{"formula": "ZrNb2AlC2", "sg": "P63/mmc", "case": "partner: Cu(111)", "xc": "r2SCAN+rVV10", "work of adhesion to Cu(111) by r2SCAN+rVV10 [J/m²]": 4.32}
{"formula": "film of cubic CaS(100) on cubic Ba2MgWO6(100)", "xc": "r2SCAN+rVV10 with HSE06 band edges", "valence offset (film less substrate) [eV]": 2.02, "conduction offset (film less substrate) [eV]": 1.13}
{"formula": "cubic antiperovskite Ca3PN(110) on top of orthorhombic Si2CN4(100)", "xc": "r2SCAN+rVV10", "work of separation [J/m²]": 2.13, "shortest distance across [Å]": 1.68, "interface dipole [eV]": -2.34}
{"formula": "Fm-3m LiI(100) on Pm-3m Mg3NF3(100)", "xc": "r2SCAN+rVV10", "work of separation [J/m²]": 0.655, "shortest distance across [Å]": 2.13, "interface dipole [eV]": 1.27}
{"formula": "P-3m1 MgCl2(0001) on P-3m1 Hf2N2S(0001)", "xc": "r2SCAN+rVV10", "work of separation [J/m²]": 0.322, "shortest distance across [Å]": 3.27, "interface dipole [eV]": -0.999}
{"formula": "Fm-3m NaBr(100) on Pbca ZnSb(010)", "xc": "r2SCAN+rVV10 with HSE06 band edges", "valence offset (film less substrate) [eV]": -3.05, "conduction offset (film less substrate) [eV]": 1.62}
{"formula": "rhombohedral Al2O3(01-12) on top of rhombohedral B(01-12)", "xc": "r2SCAN+rVV10", "work of separation [J/m²]": 2.80, "shortest distance across [Å]": 1.48, "interface dipole [eV]": -1.94}
{"formula": "Hf6CoGeSb", "sg": "P-6", "xc": "r²SCAN", "computed band gap [eV]": 0.00}
{"formula": "Pm-3m ZrRu(100) on P21/c HfO2(11-1)", "xc": "r2SCAN+rVV10", "shortest distance across [Å]": 2.10, "interface dipole [eV]": 0.578}
{"formula": "hexagonal YCu5(0001) on top of hexagonal BN(0001)", "xc": "r2SCAN+rVV10", "remark": "this method failed a lab check: work of separation", "work of separation [J/m²]": 0.492}
{"formula": "chalcopyrite CuAlTe2(110) covered by tetragonal TaO2(100)", "xc": "r2SCAN+rVV10 with HSE06 band edges", "remark": "this method failed a lab check: a barrier's change between two metals on one substrate", "electron barrier [eV]": 1.45, "hole barrier [eV]": 0.656}
{"formula": "rhombohedral InF3(10-14) covered by tetragonal CoSn2(101)", "xc": "r2SCAN+rVV10 with HSE06 band edges", "remark": "this method failed a lab check: a barrier's change between two metals on one substrate", "electron barrier [eV]": 1.33, "hole barrier [eV]": 5.11}
{"formula": "Ni5ZnGa2", "sg": "Cmmm", "xc": "r²SCAN", "work of adhesion to GaN(10−10) by r2SCAN [J/m²]": 1.77}
{"formula": "CuAu-type NbIr(101) on top of tetragonal LaOCl(001)", "xc": "r2SCAN+rVV10", "shortest distance across [Å]": 2.59, "interface dipole [eV]": 0.637}
{"formula": "cubic ZnS(110) on top of cubic GeTe(110)", "xc": "r2SCAN+rVV10", "work of separation [J/m²]": 0.252, "shortest distance across [Å]": 2.85, "interface dipole [eV]": 0.421}
{"formula": "LuGa3", "sg": "#221", "measured": "formation enthalpy -209 kJ/mol (high-temperature direct synthesis calorimetry)", "xc": "r²SCAN", "formation energy [eV per atom]": -0.50}